Simulation summary

crystal, space group, case, theory, remark, result, experimental value
NiPtV, No. 44, -, MACE-MPA-0 (machine-learned potential), -, shear modulus (Hill average) 103.9 GPa; Young's modulus (Hill average) 273.2 GPa, -
Mo3S4SeTe, No. 8, "freestanding sheet, 3 monolayers", GGA-PBEsol, doubtful, electron affinity 3.90 eV, -
SnPbCs2BrCl5, No. 123, -, PET-OMAD-S (machine-learned potential), -, shear modulus (Hill average) 10.05 GPa; Young's modulus (Hill average) 26.51 GPa; elastic constant C11 38.29 GPa; elastic constant C12 27.65 GPa; elastic constant C13 7.95 GPa; elastic constant C33 56.70 GPa, -
Cu2Co, No. 139, "(001) face, 22.5-Å-thick slab", RPBE, doubtful: it includes the strain energy of another functional's geometry, surface energy 1.26 J/m², -
SnZrS2Se2, -, freestanding sheet, GGA-PBE, -, electron affinity 6.17 eV, -
Co2GeSi, No. 4, "(001) face, 13.5-Å-thick slab", GGA-PBEsol, -, work function 4.60 eV, -
Ga2PAs, No. 160, "phosphorus-site silicon (Si_P) (site 2 of 2), 12.5% Si doping", GGA-PBE, -, lattice constant a 3.979 Å; lattice constant c 39.17 Å; mean distance from the doped site to its 4 nearest neighbours 2.401 Å; change in volume per atom 0.553 %, -
hexagonal ZnSe, -, -, GGA-PBEsol, -, calculated band gap 1.27 eV, "band gap = 2.87 eV (single crystal, 15 K, optical transmission)"